crystal, space group, system, functional, result, expt.
O8Sn3Ti, "Immm, #71", -, MS-B86bl, average volume per atom 12.0 Å³ per atom, -
Si4GeSn3, Cm, -2% uniaxial strain along [100], DFT (r2SCAN), energy relative to the unstrained structure 3.786 meV/atom; longitudinal stress in uniaxial tension (+) or compression (−) -2.397 GPa, -
Cd5Se3Te2, R3m, +0.75% uniaxial strain along [0001], N12, calculated minimum direct band gap 0.150 eV, "CdSe0.6Te0.4 (hexagonal, P63mc): band gap 1.55 eV (film, optical absorption)"
KIF6, R-3, -, DFT (PBEsol), "lowest ω_opt(Γ) (< 0 if imaginary) -41.38 1/cm; orientationally averaged electronic relative permittivity εr,∞ 2.380; n∞ (orientational average) 1.543; linear birefringence (e-ray index minus o-ray index) 0.031", -
Ag2S2Sr, "P-3m1, #164", -, TASK, hole effective mass (harmonic mean over directions) 0.550 m0, -
HfNiPtZn, "F-43m, #216", -, DFT (r2SCAN), average volume per atom 15.1 Å³ per atom, -
AlSc3Zn2, "P-3m1, #164", -, hybrid DFT (HSE06), compression modulus 79 GPa, -
Cl2HK, "I4/mcm, #140", -, optB86b-vdW, calculated minimum direct band gap 5.584 eV, -
FeHfMnP2, "F222, #22", -, AM05, average volume per atom 12.5 Å³ per atom, -
C3Mg2N6Zn, "C2/m, #12", at p = 4 GPa, hybrid DFT (HSE06), calculated minimum direct band gap 4.665 eV, -
dicobalt boride (Co2B), "I4/mcm, #140", "+1.6% biaxial strain in (001), no Poisson relaxation", AM05+SOC, calculated Eg 0.00 eV, "unstrained Co2B (I4/mcm): band gap 0 eV (a metal, no gap)"
F5S2Si, "C2/m, #12", -, r2SCAN+D3(BJ), electronic density of states near the Fermi level (within about 0.2 eV) 0.152 states/eV per atom, -
AgBa2CoN, "P4/mmm, #123", -, DFT (r2SCAN), cell parameter a 5.793 Å; lattice constant c 3.530 Å; calculated density 6.384 g/cm^3; average nearest-neighbor distance 2.543 Å; average distance d_avg from N to the 2 nearest atoms 1.765 Å, -
Cu2InLaO4, "P-3m1, #164", under biaxial strain of -3% in the (0001) plane, SevenNet-0 (machine-learned potential), energy relative to the unstrained structure 13.12 meV/atom; half-trace of the in-plane stress tensor (compression negative) -4.360 GPa, -
YRhAu2, P4/mmm, -, optB86b-vdW, formation energy per atom -0.71 eV atom⁻¹, -
Mn2AlB2 MAB phase, Cmmm, -2% uniaxial strain along [100], PET-OMat-S (machine-learned potential), energy relative to the unstrained structure 4.578 meV/atom; longitudinal stress in uniaxial tension (+) or compression (−) -8.201 GPa, -